Computed values

Formula & Symmetry & Case & observed & Theory & Remark & Result \\
\hline
Hf$_3$Si$_3$N$_8$ & P-6, No. 174 & - & - & PBEsol & - & harmonic mean of the directional hole effective masses 3.573 m₀ \\
orthorhombic tridymite (SiO$_2$) & C222$_1$, No. 20 & +3% uniaxial strain along [010], other dimensions held & - & non-SCC DFTB (tight binding) & - & strain energy per atom 3.713 meV/atom; uniaxial stress (+ tensile, − compressive) 2.933 GPa \\
rutile SnO2 & P42/mnm & - & volume = 11.91 Å³/atom (diffraction) & PBE & - & V/N 12.5 Å³/atom \\
corundum-type Ga$_2$O$_3$ & - & -0.5% biaxial strain in the (0001) plane & - & GFN1-xTB (tight binding) & - & strain energy per atom 0.481 meV/atom; mean in-plane stress σ$_∥$ (positive = tensile) -1.500 GPa \\
ZnHg$_2$Te$_3$ & I-4m2, No. 119 & - & - & PBE & - & V/N 34.1 Å³/atom \\
beta-Si$_3$N$_4$ & P6$_3$/m, No. 176 & +4.5% shear strain between [1-100] and [11-20] & - & PET-OMat-S (machine-learned potential) & - & strain energy per atom 7.506 meV/atom; shear stress τ 5.013 GPa \\
ZnHgSTe & R3m & - & - & SCAN & doubtful: it includes the strain energy of another functional's geometry & formation energy from the elements -0.37 eV/atom \\
ordered Ge$_{0.25}$Si$_{0.75}$O$_2$ & C2, No. 5 & at 9 GPa & - & MACE-MPA-0 (machine-learned potential) & - & V/N 11.7 Å³/atom \\
WC-type NbN & P-6m2 & - & NbN (hexagonal epsilon-NbN, P63/mmc): bulk modulus = 373.3 GPa (ceramic, 300 K, ultrasonic interferometry) & PBE & - & bulk modulus 314 GPa \\
AgLi & Cmcm, No. 63 & - & - & r²SCAN & - & computed energy band gap 0.00 eV \\
ordered Hg$_{0.8}$Zn$_{0.2}$Se & R3m, No. 160 & - & - & Stillinger-Weber (force field) & - & bulk modulus 55 GPa \\
Ag$_3$Sb & Pmm2, No. 25 & +4.5% shear strain between [001] and [010] & - & PBE & - & near-Fermi-level density of states (DOS, window half-width ≈ 0.2 eV) 0.294 states/eV per atom; mean Fermi velocity ⟨v$_F$⟩ 9.356 10⁵ m/s; strain energy per atom 2.944 meV/atom; shear stress τ 1.023 GPa \\
ScCoO3 & P63/mmc & at 3 GPa & - & PBE & doubtful: it includes the strain energy of another functional's geometry & enthalpy difference with respect to the P4mm structure -318.2 meV/atom \\
NbAs & Fm-3m, No. 225 & - & - & SCAN & - & near-Fermi-level density of states (DOS, window half-width ≈ 0.2 eV) 0.848 states/eV per atom; mean Fermi velocity ⟨v$_F$⟩ 5.805 10⁵ m/s \\
BiLiS$_2$ & P4/mmm, No. 123 & +0.75% biaxial strain in the (001) plane & - & PBE & - & V/N 22.1 Å³/atom \\
monoclinic Sn4SSeTe2 & Pm & +1.6% equibiaxial strain in (001), other strain components zero & - & r²SCAN & - & mean nearest-neighbour distance 2.777 Å; shortest bond length from Te to its first coordination sphere 2.967 Å; longest center-to-vertex distance in the Te coordination polyhedron 3.574 Å \\
tetragonal perovskite TiBaO$_3$ & - & - & band gap = 3.22 eV (perovskite) & HSE06 & - & computed energy band gap 3.26 eV \\
MgGeO$_2$ & P4mm, No. 99 & - & - & rev-vdW-DF2 & - & V/N 14.1 Å³/atom \\
PbSnGe$_2$ & Pmm2, No. 25 & -2.4% biaxial strain in the (100) plane & - & r²SCAN & without LO-TO splitting & highest Γ-point phonon frequency 229 cm-1 \\
TiO$_2$ & P3$_2$21, No. 154 & on the lattice of GeO2 & unstrained TiO2 (phase not stated): band gap = 3.01 eV & PBE & - & computed energy band gap 3.56 eV \\
MoCSi & I4mm, No. 107 & - & - & PET-MAD-S 1.6 (machine-learned potential) & - & V/N 12.4 Å³/atom \\
SnNiAuBi & P3m1, No. 156 & - & - & PET-OMat-S (machine-learned potential) & - & C44 30.36 GPa; Poisson's ratio ν$_H$ in the Hill approximation 0.354; aggregate compressional wave velocity V$_P$ 3.289 km/s; isotropic aggregate V$_S$ 1.564 km/s; θ$_D$ from the mean sound velocity 188.0 K \\
ordered ZnS$_{0.5}$Se$_{0.5}$ & Cm, No. 8 & +0.5% biaxial strain in the (100) plane & - & r²SCAN & - & computed minimum direct band gap 2.241 eV \\
Al$_2$NiCo & Cmmm, No. 65 & +1% biaxial strain in the (001) plane & - & PBE & - & V/N 12.0 Å³/atom \\